{"compound": "V2MoIr", "space_group": "Fm-3m", "method": "DFT-PBEsol", "K0 [GPa]": 276}
{"compound": "Mg2Hg3SeTe4", "space_group": "R3m", "system": "on the lattice of Mg2Hg3STe4", "method": "DFT-r2SCAN", "lowest zone-center optical phonon frequency (negative if imaginary) [cm-1]": 14.99}
{"compound": "ZnHfN2", "space_group": "P3m1", "system": "at 5 GPa", "method": "HLE17", "calculated minimum direct energy gap [eV]": 3.268}
{"compound": "Y3ZrO", "space_group": "Pm-3m", "method": "OFR2", "atomic volume [Å^3/atom]": 22.2}
{"compound": "Na2O", "space_group": "P42/mnm", "expt.": "Na2O (Fm-3m): volume = 14.25 Å³/atom (diffraction)", "method": "DFT-PBEsol", "atomic volume [Å^3/atom]": 16.5}
{"compound": "Cu4Sn", "space_group": "I4/m", "system": "ε_biax = -1.6% in the (001) plane", "method": "DFT-r2SCAN", "lowest zone-center optical phonon frequency (negative if imaginary) [cm-1]": 109.6}
{"compound": "Mg4ZnS4Se", "space_group": "R3m", "method": "DFT (LDA)", "atomic volume [Å^3/atom]": 22.3}
{"compound": "WMo3Se8", "space_group": "P-6m2", "system": "uniaxial strain ∥ [11-20]: -0.75%", "method": "HSE06+D3(BJ)", "calculated minimum direct energy gap [eV]": 1.942, "strain energy per atom [meV per atom]": 0.707, "uniaxial stress (tension positive) [GPa]": -1.632}